r2SCAN+D3(BJ)-ATM predicts that TiNb15 in Pm-3m, #221 (biaxially strained by +2.4% in the (110) plane) has a cell volume per atom of 17.9 Å³/atom.
EAM (force field) gives CoPt2Al2 in Imm2 a cell volume per atom of 14.5 Å³/atom.
DFT-r2SCAN gives Ta5VCr2 in I4/mmm, #139 a cell volume per atom of 15.8 Å³/atom.
DFT-r2SCAN gives K6AsBi in P-6m2, #187 a cell volume per atom of 41.3 Å³/atom.
HSE06+D3 predicts that C34H44 in P-1, #2 has a cell volume per atom of 8.2 Å³/atom. In the lab, it shows a volume of 8.63 Å³/atom (223 K, diffraction).
DFT-r2SCAN predicts that ZnY2Pd3 in P4/mmm has a cell volume per atom of 19.0 Å³/atom.
DFT-r2SCAN gives Mg3NbAu4 in P4/mmm, #123 a cell volume per atom of 17.4 Å³/atom.
HSE06+D3 predicts that Zr5SSe9 in P3m1, #156 has a cell volume per atom of 25.7 Å³/atom.
DFT-PBEsol predicts that NaNCO in R3m, #160 has a cell volume per atom of 14.2 Å³/atom. When it is measured, the volume is 13.93 Å³/atom (diffraction).
DFT-HSE06 gives Ti4InN2S in P-6m2, #187 (biaxially strained by -1.2% in the (11-20) plane) a cell volume per atom of 12.8 Å³/atom.
MACE-MPA-0 (machine-learned potential) predicts that Ba2CaB6O12 in R-3 has a cell volume per atom of 13.2 Å³/atom. Experimentally, Ba2CaB6O12 (R-3) has a volume of 12.48 Å³/atom (diffraction).
DFT-r2SCAN gives monoclinic GdNbO4 (biaxially strained by +3% in the (001) plane) a cell volume per atom of 13.0 Å³/atom.
HSEsol gives GeSn4S2Te3 in I4/mmm, #139 a cell volume per atom of 27.1 Å³/atom.
MS1 gives Zr3O in P6322 a cell volume per atom of 18.0 Å³/atom. As measured, Zr3O (R-3c) has a volume of 17.83 Å³/atom (diffraction).
MS0 gives NiPd3 in Cmmm, #65 (remark: doubtful: the cell isn't fully relaxed) a cell volume per atom of 13.9 Å³/atom.
MACE-MPA-0 (machine-learned potential) gives Hf2NbMn3 in R-3m a cell volume per atom of 15.8 Å³/atom.
DFT-r2SCAN predicts that InGa6As6Sb in R3m, #160 (8 GPa) has a cell volume per atom of 22.1 Å³/atom.
DFT-PBEsol predicts that NaAgF3 in Pm-3m, #221 has a cell volume per atom of 15.6 Å³/atom.
rev-vdW-DF2 predicts that GaAl5N5Sb in P3m1, #156 has a cell volume per atom of 13.3 Å³/atom.
PET-OMAD-S (machine-learned potential) predicts that InScZnO4 in R3m, #160 has a cell volume per atom of 12.5 Å³/atom.
DFT-HSE06 predicts that ScPd2Ga4 in R-3m, #166 (+1% strain applied along the [11-20] axis) has a cell volume per atom of 16.8 Å³/atom.
PET-OMAD-S (machine-learned potential) gives Ti2Ir in Fd-3m, #227 (biaxially strained by +1.2% in the (111) plane) a cell volume per atom of 16.2 Å³/atom.
MACE-MPA-0+D3(BJ) (machine-learned potential) gives Cs3AuGe4 in Pmmn, #59 (biaxially strained by +1.2% in the (001) plane) a cell volume per atom of 36.6 Å³/atom. In experiments on unstrained Cs3AuGe4 (Pmmn), the volume is 35.69 Å³/atom (diffraction).
DFT-r2SCAN predicts that AgAlS2 in P3m1, #156 (-0.5% strain applied along the [11-20] axis) has a cell volume per atom of 18.2 Å³/atom. Measurements on unstrained AgAlS2 (P3m1) find a volume of 18.14 Å³/atom (diffraction).
r2SCAN+rVV10 predicts that C in R-3m, #166 (+0.5% strain applied along the [0001] axis) has a cell volume per atom of 9.0 Å³/atom. In experiments on unstrained C (Fd-3m), the volume is 5.67 Å³/atom (323 K, diffraction).
r2SCANh predicts that ScInGa2O6 in Imm2, #44 has a cell volume per atom of 11.2 Å³/atom.
DFT-r2SCAN gives HfSiO4 in I4_1/amd, #141 (+1% strain applied along the [001] axis) a cell volume per atom of 10.7 Å³/atom. As measured, unstrained HfSiO4 (I41/amd) has a volume of 10.73 Å³/atom (diffraction).
DFT-r2SCAN predicts that LuZrNO2 in I2_12_12_1, #24 (8 GPa) has a cell volume per atom of 12.6 Å³/atom.
GFN1-xTB (tight binding) predicts that Sn3Ge12Si in R3m, #160 has a cell volume per atom of 25.6 Å³/atom.
PET-OMat-S (machine-learned potential) gives Ag3In2 in Fddd, #70 a cell volume per atom of 20.9 Å³/atom.
DFT-r2SCAN gives Mg2HfZrRh2Ga2 in P-4m2, #115 (ordered P-4m2 structure with 67% unlike-atom pairs) a cell volume per atom of 17.0 Å³/atom.
PET-OMAD-S (machine-learned potential) gives SiGe in I-4, #82 a cell volume per atom of 21.2 Å³/atom.